First-principles data

C6H12CaN4O9S2 (P-1) by r2SCAN+rVV10 => cell volume per atom 10 Å3/atom [measured: volume 10.04 Å³/atom (298 K, diffraction)]
Fe2MnGa (F-43m) by r2SCAN => Mn atomic magnetic moment μ(Mn) 3.33 μB, Ga atomic magnetic moment μ(Ga) -0.11 μB
Sr$_{2}$AuBi$_{2}$ (C2/m) by r2SCAN+rVV10 => Fermi-level density of states 0.13 per eV per atom
CaLa3VO8 (Cmcm) by r2SCAN => cell volume per atom 16 Å3/atom